{"formula": "triclinic HSbS2", "sg": "P-1", "case": "neutral H vacancy defect, 32-atom supercell", "xc": "r2SCAN+D3(BJ)", "theoretical maximum bandgap in the neighbourhood of the Fermi energy [eV]": 0.959, "theoretical occupied-unoccupied gap [eV]": 0.309}
{"formula": "rhombohedral Ag3NO3Se", "sg": "R3c", "xc": "PBEsol+D3(BJ)", "theoretical maximum bandgap in the neighbourhood of the Fermi energy [eV]": 0.645, "theoretical occupied-unoccupied gap [eV]": 0.645}
{"formula": "orthorhombic AlB2P3", "sg": "Pmm2", "case": "Ga on the Al site, substitution level 1/8", "xc": "GW (G₀W₀@HSE06)", "theoretical maximum bandgap in the neighbourhood of the Fermi energy [eV]": 1.354, "theoretical occupied-unoccupied gap [eV]": 1.354}
{"formula": "rhombohedral Be26AsTe25", "sg": "R3", "xc": "r2SCAN+D3(BJ)", "theoretical maximum bandgap in the neighbourhood of the Fermi energy [eV]": 2.123, "theoretical occupied-unoccupied gap [eV]": 0.000}
{"formula": "orthorhombic In4P3Sb", "sg": "Pmm2", "xc": "LC-ωPBE", "theoretical maximum bandgap in the neighbourhood of the Fermi energy [eV]": 5.177, "theoretical occupied-unoccupied gap [eV]": 5.177}
{"formula": "orthorhombic SrPbHf2O6", "sg": "Amm2", "case": "Bi on the Hf site, substitution level 1/6", "xc": "HSE06 hybrid DFT", "theoretical maximum bandgap in the neighbourhood of the Fermi energy [eV]": 2.016, "theoretical occupied-unoccupied gap [eV]": 0.845, "net magnetic moment of the simulation cell (spin only) [μB]": 1, "largest on-site spin moment [μB]": 0.174}
{"formula": "orthorhombic FrRbSb3", "sg": "Fmmm", "case": "neutral Fr vacancy defect, 30-atom supercell", "xc": "HSE06 hybrid DFT", "theoretical maximum bandgap in the neighbourhood of the Fermi energy [eV]": 0.516, "theoretical occupied-unoccupied gap [eV]": 0.000}
{"formula": "rhombohedral MgNiO3", "sg": "R-3", "xc": "HSEsol", "theoretical maximum bandgap in the neighbourhood of the Fermi energy [eV]": 3.086, "theoretical occupied-unoccupied gap [eV]": 3.086}
{"formula": "wolframite-type magnesium molybdate", "sg": "P2/c", "case": "Te on the Mo site, dopant: Te, 12.5%", "xc": "PBE0+SOC", "theoretical maximum bandgap in the neighbourhood of the Fermi energy [eV]": 4.891, "theoretical occupied-unoccupied gap [eV]": 4.891, "lab value": "undoped MgMoO4 (C2/m): band gap 4.97 eV (single crystal, optical absorption edge)"}
{"formula": "InGa2Al5As8", "sg": "Cm", "case": "neutral Al vacancy (site 2 of 5), 32-atom cell", "xc": "M05-2X", "remark": "doubtful: the moment doesn't fit the electron count, so bands are partly filled on this k-mesh", "theoretical maximum bandgap in the neighbourhood of the Fermi energy [eV]": 0.845, "theoretical occupied-unoccupied gap [eV]": 0.000, "net magnetic moment of the simulation cell (spin only) [μB]": 1.5, "largest on-site spin moment [μB]": 0.365}
{"formula": "orthorhombic BeCdSe2", "sg": "Pmc21", "case": "As on the Se site (site 1 of 2), substitution level 1/16", "xc": "HSE06 hybrid DFT", "theoretical maximum bandgap in the neighbourhood of the Fermi energy [eV]": 2.268, "theoretical occupied-unoccupied gap [eV]": 0.000}
{"formula": "trigonal SrCaS2O8", "sg": "P-3m1", "case": "N on the O site (1-fold site), substitution level 1/24", "xc": "HSE06 hybrid DFT", "theoretical maximum bandgap in the neighbourhood of the Fermi energy [eV]": 3.952, "theoretical occupied-unoccupied gap [eV]": 1.966, "net magnetic moment of the simulation cell (spin only) [μB]": 1, "largest on-site spin moment [μB]": 0.542}